Ba3HfTi2O9 (P-3m1) was studied in r²SCAN, where its mean atomic volume equals 13.3 Å3/atom.
Within r²SCAN, Sr2CuO2Cl (R-3m) is found to have a mean atomic volume of 21.3 Å3/atom. When Sr2CuO2Cl (P3121) is measured, the volume is 21.34 Å³/atom (diffraction).
BaAg2Te2 (Pnma) was studied in r2SCAN+rVV10, where its mean atomic volume equals 29.7 Å3/atom.
Sr2InMoO6 (P21/c) was studied in r2SCAN+U, where its mean atomic volume equals 13.3 Å3/atom.
Within r²SCAN, SrNi2P4 (Fddd) is found to have a mean atomic volume of 16.7 Å3/atom.
zinc oxysulfate (Zn3O(SO4)2) (P2_1/m) was studied in r²SCAN, where its mean atomic volume equals 12.3 Å3/atom. As measured, it has a volume of 12.29 Å³/atom (diffraction).
strontium trisulfide (SrS3) (Aea2) was studied in r2SCAN+rVV10, where its mean atomic volume equals 24.6 Å3/atom.
Within r²SCAN, scheelite-type lead molybdate is found to have a mean atomic volume of 15.0 Å3/atom. Measurements on it find a volume of 14.90 Å³/atom (diffraction).
MgNiSi2O6 (C2/c) was studied in r2SCAN+U, where its mean atomic volume equals 10.0 Å3/atom.
Within r2SCAN+U, Ba2MnUO6 (Fm-3m) is found to have a mean atomic volume of 15.3 Å3/atom.
Within r2SCAN+U+rVV10, Bi2CoO3(SO4) (Pbcm) is found to have a mean atomic volume of 13.6 Å3/atom. Measurements on Bi2CoO3(SO4) (Pbcm) find a volume of 13.82 Å³/atom (diffraction).
CaCo2F6 (P-31m) was studied in r2SCAN+U, where its mean atomic volume equals 13.1 Å3/atom.
Cu2Cr3TaS8 (R-3m) was studied in r²SCAN, where its mean atomic volume equals 17.6 Å3/atom.
In(TeO3)F (P2_1/c) was studied in r2SCAN+rVV10, where its mean atomic volume equals 14.3 Å3/atom. Experimentally, it has a volume of 14.35 Å³/atom (293 K, diffraction).
Within r²SCAN, Ag2InF6 (P4_2/mnm) is found to have a mean atomic volume of 15.1 Å3/atom.
CoInTeO6 (P312) was studied in r2SCAN+U, where its mean atomic volume equals 11.0 Å3/atom.
Within r²SCAN, Li2La2Ti3O10 (I4/mmm) is found to have a mean atomic volume of 11.5 Å3/atom.
Within r2SCAN+rVV10, Sr4P2Se (Fd-3m) is found to have a mean atomic volume of 36.8 Å3/atom.
Within r²SCAN, magnesium hafnate (MgHfO3) (R3c) is found to have a mean atomic volume of 11.4 Å3/atom.
Within r²SCAN, pyrochlore bismuth platinate is found to have a mean atomic volume of 12.9 Å3/atom. When it is measured, the volume is 12.68 Å³/atom (diffraction).
Ni2Te3O8 (C2/c) was studied in r2SCAN+U, where its mean atomic volume equals 14.2 Å3/atom.
Within r²SCAN, Ca6In2O (Fm-3m) is found to have a mean atomic volume of 27.3 Å3/atom.
Within r²SCAN, Nd(OH)2Cl (P21/m) is found to have a mean atomic volume of 12.7 Å3/atom. Experiment gives Nd(OH)2Cl (P21/m) a volume of 12.51 Å³/atom (141 K, diffraction).
LaMoO5 (P21/c) was studied in r²SCAN, where its mean atomic volume equals 16.4 Å3/atom.
La3NbO7 (Cmcm) was studied in r²SCAN, where its mean atomic volume equals 15.0 Å3/atom. In the lab, it shows a volume of 15.01 Å³/atom (diffraction).
Within r²SCAN, Cd2Sb2O7 (Fd-3m) is found to have a mean atomic volume of 12.4 Å3/atom.
Within r2SCAN+U, CaNiF6 (R-3) is found to have a mean atomic volume of 12.8 Å3/atom.
Within r²SCAN, YWN3 (Ama2) is found to have a mean atomic volume of 14.8 Å3/atom.
BaNiS2 (P4/nmm) was studied in r²SCAN, where its mean atomic volume equals 22.4 Å3/atom. Measurements on it find a volume of 21.82 Å³/atom (diffraction).
Within r2SCAN+rVV10, Cd5Te4S (R3m) is found to have a mean atomic volume of 32.6 Å3/atom.
Within r²SCAN, EuIrSn2 (Cmcm) is found to have a mean atomic volume of 23.2 Å3/atom.
PrCuSe2 (P2_1/c) was studied in r²SCAN, where its mean atomic volume equals 22.9 Å3/atom. As measured, PrCuSe2 (P21/c) has a volume of 22.32 Å³/atom (diffraction).